Calculated properties

Compound & Space group & Case & Theory & Remark & Atomic volume [Å^3/atom] & experiment \\
\hline
GaCl & No. 12 & - & rVV10 & - & 27.3 & - \\
K2MgSnS4 & No. 121 & - & LDA & - & 23.1 & - \\
ordered Mg0.5Cd0.5Te & No. 115 & - & r2SCAN & - & 34.5 & - \\
Ta3Ni & No. 123 & - & OFR2 & - & 16.0 & - \\
Zn4SSe3 & P3m1 & -1% biaxial strain in the (0001) plane & HSE06 & - & 22.0 & - \\
Sr2CaCu & No. 99 & - & SevenNet-0 (machine-learned potential) & - & 36.3 & - \\
Ca2Al3Ge & No. 187 & - & r2SCAN & - & 24.2 & - \\
SnGe7Si4 & No. 1 & +0.8% biaxial strain in the (001) plane & r2SCAN & - & 23.0 & - \\
KTl2TaO4 & No. 8 & - & PBEsol & - & 21.0 & - \\
CuNbO3 & No. 12 & - & PBEsol & - & 13.8 & volume = 13.54 Å³/atom (diffraction) \\
Ti4BN3 & No. 221 & - & LAK & - & 10.1 & - \\
ordered Cs0.5Na0.5I & No. 129 & - & HSE06 & - & 49.2 & - \\
ZnGePAs & Cc & - & r2SCAN & - & 21.2 & - \\
CaLuSe2 & No. 166 & - & rVV10 & - & 24.5 & - \\
Cs2KRbAu2P2 & No. 6 & - & PBEsol & - & 31.2 & - \\
MgYCu4 & No. 216 & - & HISS & - & 15.9 & - \\
InSbS4 & No. 10 & -1.5% uniaxial strain along [010] & MACE-MPA-0+D3(BJ) (machine-learned potential) & doubtful: it relaxed to a cell whose proportions differ from the given one's by over 8% & 21.6 & - \\
V2GaC & R3m & - & OFR2 & - & 11.7 & - \\
Ca3Tl3SeS2Cl3 & Cm & -2% uniaxial strain along [100] & r2SCAN+rVV10 & - & 27.8 & - \\
Sr3AlO & Pm-3m & - & SevenNet-0 (machine-learned potential) & - & 28.0 & - \\
MoCrN & No. 129 & - & MACE-MPA-0 (machine-learned potential) & - & 10.8 & - \\
Ag2ScSn & P4/mmm & - & rSCAN & - & 19.9 & - \\
LaLuTa2O8 & C2 & - & r2SCAN+D3(BJ) & - & 12.7 & - \\
Al2ScPd2 & No. 12 & - & HSE06 & - & 16.8 & - \\